cubic ScHfFe4 (space group F-43m)
functional: PBE
electronic DOS in a window of about ±0.2 eV centered on the Fermi energy: 0.625 states/eV per atom
spin polarisation in the vicinity of the Fermi level: 13.80 %
largest single-site spin moment (m_max): 1.922 μ_B

anatase TiO2 (space group I41/amd)
functional: GW (G₀W₀@PBE)
calculated band gap: 3.58 eV
experimental value: band gap = 3.2 eV (anatase)

trigonal ordered Ge0.625Sn0.375 (space group P3m1), (11-20) plane strained biaxially by -3%, remaining dimensions unchanged
functional: PBE+D3
electronic DOS in a window of about ±0.2 eV centered on the Fermi energy: 0.068 states/eV per atom
total energy per atom referenced to zero strain: 20.44 meV atom⁻¹
average in-plane stress (σxx + σyy)/2 (tensile > 0): -4.137 GPa

Sb2SeTe2, isolated sheet
functional: HSE06@PBE
calculated direct band gap: 1.193 eV

Cs2SrPbCl6 (space group P4/mmm)
functional: PET-OMAD-S (machine-learned potential)
remark: without LO-TO splitting
maximum zone-center phonon frequency (no LO-TO splitting): 249 cm-1

tetragonal ordered W0.5Mo0.5O3 (space group P4mm)
functional: SevenNet-l3i5 (machine-learned potential)
V/N: 14.5 Å³/atom

orthorhombic ordered Ta1.5Nb1.5Sn (space group Pmm2)
functional: PBE
remark: doubtful: it includes the strain energy of another functional's geometry
formation energy: -0.09 eV atom⁻¹

rhombohedral Ga5SbP2As4 (space group R3)
functional: PBEsol
theoretical density: 4.996 g/cm3
average distance from each atom to its closest neighbor: 2.411 Å
cell parameter a: 7.111 Å
cell length c: 18.95 Å
average Sb-site bond length (4 nearest neighbors): 2.725 Å

trigonal PdTeSe (space group P3m1), (0001) plane strained biaxially by +3%, remaining dimensions unchanged
functional: PBE+D3(BJ)
remark: doubtful
mean carrier speed at the Fermi energy: 5.634 10⁵ m/s

Mn2CoNi (space group P4/mmm)
functional: SevenNet-l3i5 (machine-learned potential)
V/N: 11.9 Å³/atom

orthorhombic TiSnSe4 (space group Imma), -0.75% equibiaxial strain in (001)
functional: PBEsol
longest Sn–neighbour distance in the first coordination sphere: 2.757 Å
strain perpendicular to the (001) plane: 0.625 %

L10 CoNi
functional: PET-OMat-S (machine-learned potential)
shear modulus (VRH average): 94.28 GPa
E_VRH: 243.2 GPa
C11: 367.1 GPa
C12: 75.80 GPa
C13: 143.9 GPa
C33: 276.8 GPa
experimental value: CoNi (fcc, Fm-3m): shear modulus = 69.6 GPa, Young's modulus = 183.4 GPa (tensile test)

trigonal GeInSb3Te7 (space group P3m1)
functional: rev-vdW-DF2
V/N: 31.3 Å³/atom

SrAlGe (space group P-6m2)
functional: LDA
V/N: 23.8 Å³/atom

VMo2Mn6Ni3 (space group R-3m)
functional: PBE
largest single-site spin moment (m_max): 1.410 μ_B

HfSeTe, isolated sheet
functional: HSE06
calculated direct band gap: 1.217 eV